First-principles data

## LuVS$_{4}$ (No. 141)
PBEsol results
elastic stiffness coefficient c$_{33}$: 132.4 GPa
elastic stiffness coefficient c$_{44}$: 23.25 GPa
ν$_{H}$: 0.340
longitudinal sound velocity v$_{l}$ (polycrystalline): 4.671 km s⁻¹
polycrystalline transverse sound velocity: 2.298 km s⁻¹
Debye temperature Θ$_{D}$ from the average sound velocity: 272.6 K

## V$_{2}$TaNbC$_{4}$ (No. 123)
PBEsol results
elastic stiffness coefficient c$_{33}$: 707.3 GPa
elastic stiffness coefficient c$_{44}$: 176.8 GPa
ν$_{H}$: 0.225
longitudinal sound velocity v$_{l}$ (polycrystalline): 8.336 km s⁻¹
polycrystalline transverse sound velocity: 4.968 km s⁻¹
Debye temperature Θ$_{D}$ from the average sound velocity: 759.8 K

## SrZn2As2 (P-3m1)
PBEsol results
elastic stiffness coefficient c$_{33}$: 108.0 GPa
elastic stiffness coefficient c$_{44}$: 22.61 GPa
ν$_{H}$: 0.271
longitudinal sound velocity v$_{l}$ (polycrystalline): 4.338 km s⁻¹
polycrystalline transverse sound velocity: 2.433 km s⁻¹
Debye temperature Θ$_{D}$ from the average sound velocity: 288.2 K

## BaMg$_{2}$Bi$_{2}$ (No. 164)
AM05 results
elastic stiffness coefficient c$_{33}$: 61.11 GPa
elastic stiffness coefficient c$_{44}$: 25.24 GPa
ν$_{H}$: 0.239
longitudinal sound velocity v$_{l}$ (polycrystalline): 3.322 km s⁻¹
polycrystalline transverse sound velocity: 1.945 km s⁻¹
Debye temperature Θ$_{D}$ from the average sound velocity: 198.6 K

## Fe$_{2}$ZrSi$_{2}$ (No. 139)
PBEsol results
elastic stiffness coefficient c$_{33}$: 292.4 GPa
elastic stiffness coefficient c$_{44}$: 107.2 GPa
ν$_{H}$: 0.295
longitudinal sound velocity v$_{l}$ (polycrystalline): 7.108 km s⁻¹
polycrystalline transverse sound velocity: 3.832 km s⁻¹
Debye temperature Θ$_{D}$ from the average sound velocity: 535.9 K

## HfSiC$_{2}$ (No. 156)
PBEsol results
elastic stiffness coefficient c$_{33}$: 235.8 GPa
elastic stiffness coefficient c$_{44}$: 43.86 GPa
ν$_{H}$: 0.339
longitudinal sound velocity v$_{l}$ (polycrystalline): 5.860 km s⁻¹
polycrystalline transverse sound velocity: 2.891 km s⁻¹
Debye temperature Θ$_{D}$ from the average sound velocity: 410.5 K

## HfNbCN (P3m1)
r²SCAN results
elastic stiffness coefficient c$_{33}$: 605.8 GPa
elastic stiffness coefficient c$_{44}$: 111.9 GPa
intraband plasma frequency ω$_{p}$ (isotropic average): 3.130 eV
basal-plane Drude plasma energy ħω_p: 2.651 eV
c-axis Drude plasma frequency: 3.916 eV
product of resistivity and electron mean free path, averaged over directions: 30.23 10⁻¹⁶ Ω m²

## wurtzite SiC, -1.5% biaxial strain in the (0001) plane
PBEsol results
elastic stiffness coefficient c$_{33}$: 579.4 GPa
elastic stiffness coefficient c$_{44}$: 150.1 GPa
E(ε) − E(0): 9.233 meV atom⁻¹
mean in-plane stress σ$_{∥}$ (positive = tensile): -9.599 GPa
ν$_{H}$: 0.193
longitudinal sound velocity v$_{l}$ (polycrystalline): 12.28 km s⁻¹
measured: unstrained SiC (phase not stated): longitudinal speed of sound = 12.2 km/s (ceramic, average over several tests, plate impact tests); unstrained SiC (α, P63mc): Poisson's ratio = 0.19 (ceramic)

## MoZr$_{2}$C$_{2}$N (No. 156)
r²SCAN results
elastic stiffness coefficient c$_{33}$: 463.9 GPa
elastic stiffness coefficient c$_{44}$: 178.4 GPa
intraband plasma frequency ω$_{p}$ (isotropic average): 3.135 eV
basal-plane Drude plasma energy ħω_p: 3.490 eV
c-axis Drude plasma frequency: 2.263 eV
product of resistivity and electron mean free path, averaged over directions: 17.79 10⁻¹⁶ Ω m²

## NiCuAl$_{3}$ (No. 156)
PBEsol results
elastic stiffness coefficient c$_{33}$: 294.2 GPa
elastic stiffness coefficient c$_{44}$: 87.03 GPa
intraband plasma frequency ω$_{p}$ (isotropic average): 5.660 eV
basal-plane Drude plasma energy ħω_p: 5.954 eV
c-axis Drude plasma frequency: 5.022 eV
product of resistivity and electron mean free path, averaged over directions: 14.46 10⁻¹⁶ Ω m²

## Ti$_{2}$VC$_{2}$N (No. 107)
PBEsol results
elastic stiffness coefficient c$_{33}$: 576.2 GPa
elastic stiffness coefficient c$_{44}$: 192.5 GPa
intraband plasma frequency ω$_{p}$ (isotropic average): 5.085 eV
basal-plane Drude plasma energy ħω_p: 5.443 eV
c-axis Drude plasma frequency: 4.282 eV
product of resistivity and electron mean free path, averaged over directions: 9.279 10⁻¹⁶ Ω m²

## Nb3MoN4 (P-6m2)
PBEsol results
elastic stiffness coefficient c$_{33}$: 639.1 GPa
elastic stiffness coefficient c$_{44}$: 157.8 GPa
ν$_{H}$: 0.277
longitudinal sound velocity v$_{l}$ (polycrystalline): 8.249 km s⁻¹
polycrystalline transverse sound velocity: 4.579 km s⁻¹
Debye temperature Θ$_{D}$ from the average sound velocity: 698.3 K

## ZrTi$_{2}$NbN$_{4}$ (No. 99)
r²SCAN results
elastic stiffness coefficient c$_{33}$: 560.1 GPa
elastic stiffness coefficient c$_{44}$: 133.5 GPa
ν$_{H}$: 0.253
longitudinal sound velocity v$_{l}$ (polycrystalline): 8.735 km s⁻¹
polycrystalline transverse sound velocity: 5.021 km s⁻¹
Debye temperature Θ$_{D}$ from the average sound velocity: 757.5 K

## Zr$_{2}$TaNbN$_{4}$ (No. 187)
r²SCAN results
elastic stiffness coefficient c$_{33}$: 598.3 GPa
elastic stiffness coefficient c$_{44}$: 138.8 GPa
ν$_{H}$: 0.259
longitudinal sound velocity v$_{l}$ (polycrystalline): 7.461 km s⁻¹
polycrystalline transverse sound velocity: 4.256 km s⁻¹
Debye temperature Θ$_{D}$ from the average sound velocity: 628.2 K

## HgAl$_{2}$Se$_{4}$ (No. 82), on the lattice of HgAl2S4
PBEsol results
elastic stiffness coefficient c$_{33}$: 85.56 GPa
elastic stiffness coefficient c$_{44}$: 33.20 GPa
ν$_{H}$: 0.361
longitudinal sound velocity v$_{l}$ (polycrystalline): 4.055 km s⁻¹
polycrystalline transverse sound velocity: 1.893 km s⁻¹
Debye temperature Θ$_{D}$ from the average sound velocity: 226.0 K

## PtS (No. 131), at 12 GPa
PBEsol results
elastic stiffness coefficient c$_{33}$: 423.7 GPa
elastic stiffness coefficient c$_{44}$: 18.71 GPa
ν$_{H}$: 0.443
longitudinal sound velocity v$_{l}$ (polycrystalline): 4.556 km s⁻¹
polycrystalline transverse sound velocity: 1.463 km s⁻¹
Debye temperature Θ$_{D}$ from the average sound velocity: 192.9 K

## Cu3TaS4 (I-42m)
PBEsol results
elastic stiffness coefficient c$_{33}$: 113.8 GPa
elastic stiffness coefficient c$_{44}$: 21.71 GPa
ν$_{H}$: 0.402
longitudinal sound velocity v$_{l}$ (polycrystalline): 4.556 km s⁻¹
polycrystalline transverse sound velocity: 1.849 km s⁻¹
Debye temperature Θ$_{D}$ from the average sound velocity: 237.1 K

## HfTaNb2C4 (P4/mmm)
r²SCAN results
elastic stiffness coefficient c$_{33}$: 648.6 GPa
elastic stiffness coefficient c$_{44}$: 188.1 GPa
ν$_{H}$: 0.212
longitudinal sound velocity v$_{l}$ (polycrystalline): 7.412 km s⁻¹
polycrystalline transverse sound velocity: 4.478 km s⁻¹
Debye temperature Θ$_{D}$ from the average sound velocity: 653.4 K

## NbRuNiSi2 (I-4m2)
PBEsol results
elastic stiffness coefficient c$_{33}$: 367.1 GPa
elastic stiffness coefficient c$_{44}$: 71.82 GPa
ν$_{H}$: 0.324
longitudinal sound velocity v$_{l}$ (polycrystalline): 6.654 km s⁻¹
polycrystalline transverse sound velocity: 3.396 km s⁻¹
Debye temperature Θ$_{D}$ from the average sound velocity: 474.0 K

## NbWCo6 (P-6m2)
PBEsol results
elastic stiffness coefficient c$_{33}$: 548.0 GPa
elastic stiffness coefficient c$_{44}$: 130.0 GPa
ν$_{H}$: 0.283
longitudinal sound velocity v$_{l}$ (polycrystalline): 6.478 km s⁻¹
polycrystalline transverse sound velocity: 3.565 km s⁻¹
Debye temperature Θ$_{D}$ from the average sound velocity: 526.9 K

## YCo$_{2}$Si$_{2}$ (No. 139)
PBEsol results
elastic stiffness coefficient c$_{33}$: 252.9 GPa
elastic stiffness coefficient c$_{44}$: 118.0 GPa
ν$_{H}$: 0.238
longitudinal sound velocity v$_{l}$ (polycrystalline): 6.910 km s⁻¹
polycrystalline transverse sound velocity: 4.054 km s⁻¹
Debye temperature Θ$_{D}$ from the average sound velocity: 552.3 K

## 3R-CuAlO$_{2}$
PBEsol results
elastic stiffness coefficient c$_{33}$: 585.7 GPa
elastic stiffness coefficient c$_{44}$: 39.01 GPa
ν$_{H}$: 0.304
longitudinal sound velocity v$_{l}$ (polycrystalline): 7.583 km s⁻¹
polycrystalline transverse sound velocity: 4.025 km s⁻¹
Debye temperature Θ$_{D}$ from the average sound velocity: 623.4 K

## Ta2MoN3 (P-6m2)
r²SCAN results
elastic stiffness coefficient c$_{33}$: 751.3 GPa
elastic stiffness coefficient c$_{44}$: 170.2 GPa
ν$_{H}$: 0.259
longitudinal sound velocity v$_{l}$ (polycrystalline): 6.950 km s⁻¹
polycrystalline transverse sound velocity: 3.962 km s⁻¹
Debye temperature Θ$_{D}$ from the average sound velocity: 597.5 K

## Ti2HfC2N (I4mm)
r²SCAN results
elastic stiffness coefficient c$_{33}$: 571.8 GPa
elastic stiffness coefficient c$_{44}$: 201.3 GPa
intraband plasma frequency ω$_{p}$ (isotropic average): 5.062 eV
basal-plane Drude plasma energy ħω_p: 4.934 eV
c-axis Drude plasma frequency: 5.308 eV
product of resistivity and electron mean free path, averaged over directions: 12.90 10⁻¹⁶ Ω m²

## CaMg$_{2}$N$_{2}$ (No. 164), -2.4% biaxial strain in the (0001) plane
PBEsol results
elastic stiffness coefficient c$_{33}$: 176.8 GPa
elastic stiffness coefficient c$_{44}$: 95.56 GPa
E(ε) − E(0): 12.55 meV atom⁻¹
mean in-plane stress σ$_{∥}$ (positive = tensile): -6.605 GPa
ν$_{H}$: 0.228
longitudinal sound velocity v$_{l}$ (polycrystalline): 8.664 km s⁻¹

## GaAlN2 (R-3m)
PBEsol results
elastic stiffness coefficient c$_{33}$: 588.1 GPa
elastic stiffness coefficient c$_{44}$: 147.7 GPa
ν$_{H}$: 0.210
longitudinal sound velocity v$_{l}$ (polycrystalline): 9.122 km s⁻¹
polycrystalline transverse sound velocity: 5.525 km s⁻¹
Debye temperature Θ$_{D}$ from the average sound velocity: 878.5 K

## BNO$_{4}$ (No. 82)
PBEsol results
elastic stiffness coefficient c$_{33}$: 241.1 GPa
elastic stiffness coefficient c$_{44}$: 134.4 GPa
ν$_{H}$: 0.181
longitudinal sound velocity v$_{l}$ (polycrystalline): 9.098 km s⁻¹
polycrystalline transverse sound velocity: 5.676 km s⁻¹
Debye temperature Θ$_{D}$ from the average sound velocity: 929.2 K

## ordered Cd$_{0.5}$Mg$_{0.5}$Te (No. 156)
PBEsol results
elastic stiffness coefficient c$_{33}$: 62.65 GPa
elastic stiffness coefficient c$_{44}$: 10.29 GPa
ν$_{H}$: 0.357
longitudinal sound velocity v$_{l}$ (polycrystalline): 3.382 km s⁻¹
polycrystalline transverse sound velocity: 1.593 km s⁻¹
Debye temperature Θ$_{D}$ from the average sound velocity: 164.9 K

## KCdP (No. 129)
PBEsol results
elastic stiffness coefficient c$_{33}$: 48.35 GPa
elastic stiffness coefficient c$_{44}$: 14.91 GPa
ν$_{H}$: 0.254
longitudinal sound velocity v$_{l}$ (polycrystalline): 3.834 km s⁻¹
polycrystalline transverse sound velocity: 2.203 km s⁻¹
Debye temperature Θ$_{D}$ from the average sound velocity: 249.0 K

## hexagonal NiSe (No. 194)
r²SCAN results
elastic stiffness coefficient c$_{33}$: 174.0 GPa
elastic stiffness coefficient c$_{44}$: 17.64 GPa
ν$_{H}$: 0.410
longitudinal sound velocity v$_{l}$ (polycrystalline): 4.574 km s⁻¹
polycrystalline transverse sound velocity: 1.785 km s⁻¹
Debye temperature Θ$_{D}$ from the average sound velocity: 243.2 K

## W$_{2}$VN$_{3}$ (No. 187)
PBEsol results
elastic stiffness coefficient c$_{33}$: 815.0 GPa
elastic stiffness coefficient c$_{44}$: 173.4 GPa
intraband plasma frequency ω$_{p}$ (isotropic average): 5.943 eV
basal-plane Drude plasma energy ħω_p: 5.936 eV
c-axis Drude plasma frequency: 5.958 eV
product of resistivity and electron mean free path, averaged over directions: 7.395 10⁻¹⁶ Ω m²

## zhangpeishanite (BaFCl), at 1.5 GPa
PBEsol results
elastic stiffness coefficient c$_{33}$: 77.26 GPa
elastic stiffness coefficient c$_{44}$: 21.28 GPa
ν$_{H}$: 0.325
longitudinal sound velocity v$_{l}$ (polycrystalline): 4.192 km s⁻¹
polycrystalline transverse sound velocity: 2.136 km s⁻¹
Debye temperature Θ$_{D}$ from the average sound velocity: 254.0 K
measured: BaFCl (P4/nmm) at ambient pressure: C33 = 65.6 GPa (sound velocities), C44 = 20.4 GPa (sound velocities)